r2SCAN meta-GGA run on In8P3As2Sb3 [Cm, monoclinic], Si_P (site 1 of 3), 1 in 9 (remark: doubtful) finished: substitution energy = 1.2 eV
r2SCAN meta-GGA run on Pt3Si [Pnma, orthorhombic], (001) slab, 13.8 Å film finished: surface energy = 1.8 J/m2
PET-OMat-S (machine-learned potential) run on Fe3Al4 [C2/m, monoclinic] finished: shear modulus (Hill average) = 69.58 GPa, Young's modulus (Hill average) = 176.4 GPa, Poisson's ratio (Hill average) = 0.268
r²SCAN+rVV10+SOC run on Hf2PbC [P63/mmc, hexagonal], (11-20) slab, 8.3 Å film finished: density of states within about 0.2 eV of the Fermi level = 0.456 states/eV per atom
r2SCAN meta-GGA run on rock-salt CaO, Au_Ca, 1 in 16 finished: lattice constant a = 4.789 Å, mean distance from the doped site to its 6 nearest neighbours = 2.463 Å, change in volume per atom = -0.349 %
HISS+SOC run on BaS3 [Aea2] finished: computed band gap = 2.7 eV [experiment: BaS3 (P-421m): optical gap = 2.6 eV (give or take 0.1, at room temperature, from a Tauc plot of transmittance, on a polycrystalline film)]
DFT-LDA run on MgVO3 [Cmcm, orthorhombic], Ga_Mg, 1 in 6 (remark: doubtful: the moment doesn't fit the electron count, so bands are partly filled on this k-mesh) finished: net spin moment of the cell = 6.479 μB, largest spin moment on one atom = 1.410 μB
MACE-MPA-0 (machine-learned potential) run on 5H-CaAlSi [P-6m2, hexagonal], As_Si (site 3 of 3), 1 in 20 finished: substitution energy = -0.4 eV
HSE12+SOC run on ZrAl17B36 [R-3m, rhombohedral] finished: density of states within about 0.4 eV of the Fermi level = 0.084 states/eV per atom
HISS run on SrZnOTe [P63mc, hexagonal] finished: computed band gap = 3.2 eV
HSE06 hybrid DFT run on LiNi2Si, (110) film, about 10 Å thick finished: work function = 4.0 eV
r2SCAN meta-GGA run on BaY3Ru [P63/mmc, hexagonal] finished: lattice constant a = 7.907 Å, lattice constant c = 6.256 Å
r2SCAN meta-GGA run on KUF6 [R-3, rhombohedral], (11-20) slab, 3.8 Å film finished: electron affinity = 4.6 eV
r2SCAN meta-GGA run on BeCdGe2As4 [I-4], Bi substituting for Cd, 1 in 5 finished: lattice constant a = 5.714 Å, lattice constant c = 11.24 Å, mean distance from the doped site to its 4 nearest neighbours = 2.818 Å, change in volume per atom = 2.268 %
vdW-DF-cx run on Rh5Pt [P4/mmm, tetragonal], (110) slab, 5.7 Å film finished: computed band gap = 0.0 eV
PET-OMAD-S (machine-learned potential) run on Sn2GeTe2Se2 [C2/m, monoclinic] finished: volume = 27 Å³/atom